When perovskite neodymium gallium oxide is calculated with vdW-DF-cx, the lattice constant a is 5.539 Å, the lattice constant b is 7.723 Å and the lattice constant c is 5.425 Å. Experimentally, NdGaO3 (Pnma) has a = 5.495, b = 7.687, c = 5.418 Å (diffraction, on the paper's own axes).
When antifluorite dipotassium selenide (space group Fm-3m, cubic) is calculated with r2SCAN+rVV10, the lattice constant a is 7.628 Å. Experiment gives it a = 7.692 Å (antifluorite).
When rhombohedral elemental sulfur (space group R-3, rhombohedral) is calculated with LDA, the lattice constant a is 10.215 Å and the lattice constant c is 4.036 Å. Experimentally, S (R-3) has a = 10.766, c = 4.225 Å (183 K, diffraction).
When hauerite (manganese disulphide) (space group Pa-3, cubic) is calculated with r2SCAN, the lattice constant a is 6.062 Å. As measured, it has a = 6.108 Å (pyrite, 343 K).
When HgSb4S8 (space group C2/c, monoclinic) is calculated with r2SCAN0, the lattice constant a is 21.992 Å, the lattice constant b is 4.232 Å, the lattice constant c is 30.240 Å and the cell angle β is 103.37 degrees.
When brownmillerite dicalcium ferrite is calculated with vdW-DF2, the lattice constant a is 5.582 Å, the lattice constant b is 15.025 Å and the lattice constant c is 5.639 Å. In experiments on it, a = 5.425, b = 14.769, c = 5.598 Å (diffraction, on the paper's own axes).
When niobium iron antimonide half-Heusler is calculated with revPBE+D3, the lattice constant a is 5.866 Å. Measurements on it find a = 5.949 Å (polycrystal, 95.1% dense, X-ray diffraction).
We ran MS2 on MnSn2 (space group I4/mcm) and found that its lattice constant a is 6.680 Å and its lattice constant c is 5.374 Å. In the lab, it shows a = 6.659 Å (CuAl2 (C16) type, X-ray diffraction).
When α-titanium (space group P63/mmc, hexagonal) is calculated with BLYP, the lattice constant a is 2.962 Å and the lattice constant c is 4.682 Å. When it is measured, a = 2.95, c = 4.681 Å (α (hcp), XRD).
When orthorhombic gadolinium ferrite is calculated with r2SCAN+U, the lattice constant a is 5.619 Å, the lattice constant b is 7.684 Å and the lattice constant c is 5.348 Å. Experiment gives it a = 5.596, b = 7.656, c = 5.335 Å (powder XRD, on the paper's own axes).
When alpha-tin(II) oxide (space group P4/nmm, tetragonal) is calculated with r2SCAN+D3, the lattice constant a is 3.795 Å and the lattice constant c is 4.787 Å. In the lab, SnO (P4/nmm) shows a = 3.802, c = 4.836 Å (tetragonal).
We ran rev-vdW-DF2 on MoB-type tungsten monoboride and found that its lattice constant a is 3.135 Å and its lattice constant c is 16.932 Å. Measurements on it find a = 3.115, c = 16.92 Å (α-MoB type, tetragonal).
We ran HSE06+D3 on full-Heusler MnRu2Si and found that its lattice constant a is 5.820 Å. Experimentally, MnRu2Si (Fm-3m) has a = 5.887 Å (powder).
When disilicon dinitride oxide (space group Cmc21, orthorhombic) is calculated with PBEsol, the lattice constant a is 8.919 Å, the lattice constant b is 5.518 Å and the lattice constant c is 4.865 Å. Measurements on it find a = 8.871, b = 5.491, c = 4.85 Å (diffraction, on the paper's own axes).
When AgTlSe2 (space group P-31m, trigonal) is calculated with HSE06+D3, the lattice constant a is 10.027 Å and the lattice constant c is 7.307 Å. Measurements on AgTlSe2 (P-31m) find a = 9.7, c = 8.25 Å (diffraction).
We ran HSE06 on B20 RuGe and found that its lattice constant a is 4.823 Å. Measurements on it find a = 4.85 Å (cubic).
When Au2Y (space group I4/mmm, tetragonal) is calculated with PBEsol, the lattice constant a is 3.682 Å and the lattice constant c is 8.941 Å. Measurements on it find a = 3.691, c = 8.959 Å (MoSi2 type).
We ran HSE06+D3 on bismuth orthosilicate (space group I-43d, cubic) and found that its lattice constant a is 10.202 Å. In experiments on it, a = 10.287 Å (diffraction).
When InSmBa2Te5 (space group Cmc21, orthorhombic) is calculated with vdW-DF-cx, the lattice constant a is 4.551 Å, the lattice constant b is 20.074 Å and the lattice constant c is 13.990 Å. Measurements on InSmBa2Te5 (Cmc21) find a = 4.535, b = 20.151, c = 14.086 Å (153 K, diffraction, on the paper's own axes).
When KAsSe2 (space group Cc, monoclinic) is calculated with PBE, the lattice constant a is 7.935 Å, the lattice constant b is 11.228 Å, the lattice constant c is 12.886 Å and the cell angle β is 107.24 degrees.
When AuRbI3 (space group C2/m, monoclinic) is calculated with revTPSS, the lattice constant a is 13.590 Å, the lattice constant b is 7.980 Å, the lattice constant c is 8.734 Å and the cell angle β is 117.91 degrees. Measurements on it find a = 13.447, b = 7.873, c = 8.767 Å (single crystal, 200 K, single-crystal X-ray diffraction, on the paper's own axes).
When Pb2RbCl5 (space group P21/c, monoclinic) is calculated with optB86b-vdW, the lattice constant a is 8.987 Å, the lattice constant b is 7.952 Å, the lattice constant c is 12.490 Å and the cell angle β is 90.19 degrees.
We ran r2SCAN on Ti2Sm2O5S2 (space group I4/mmm, tetragonal) and found that its lattice constant a is 3.816 Å and its lattice constant c is 23.136 Å. As measured, Ti2Sm2O5S2 (I4/mmm) has a = 3.819, c = 22.964 Å (diffraction).
We ran HSEsol on NiAs-type SnPt and found that its lattice constant a is 4.091 Å and its lattice constant c is 5.427 Å. As measured, it has a = 4.108, c = 5.45 Å (diffraction).
We ran r2SCAN0 on Al20V2La (space group Fd-3m, cubic) and found that its lattice constant a is 14.440 Å. As measured, Al20V2La (Fd-3m) has a = 14.622 Å (diffraction).
When zero-dimensional perovskite Cs4PbBr6 (space group R-3c) is calculated with HSE06+D3, the lattice constant a is 13.516 Å and the lattice constant c is 17.118 Å. Experimentally, it has a = 13.722, c = 17.299 Å (293 K, diffraction).
We ran r2SCAN0 on HgIn2S4 (space group Fd-3m) and found that its lattice constant a is 10.871 Å. Experiment gives it a = 10.83 Å (spinel).
We ran HSE06+D3 on HoPt3 (space group Pm-3m) and found that its lattice constant a is 4.004 Å. Measurements on it find a = 4.058 Å (diffraction).
We ran AM05 on CsCl-type ammonium chloride (space group P-43m, cubic) and found that its lattice constant a is 3.839 Å.
We ran SCAN on wurtzite beryllium monoxide and found that its lattice constant a is 2.687 Å and its lattice constant c is 4.366 Å. As measured, it has a = 2.698, c = 4.38 Å (wurtzite, 298 K).
When zinc-blende InSb (space group F-43m) is calculated with optB88-vdW, the lattice constant a is 6.612 Å. As measured, it has a = 6.48 Å (cubic).
When ferroelectric LiNbO3 (space group R3c) is calculated with revPBE, the lattice constant a is 5.241 Å and the lattice constant c is 14.139 Å. When LiNbO3 (R3c) is measured, a = 5.148, c = 13.848 Å (powder XRD).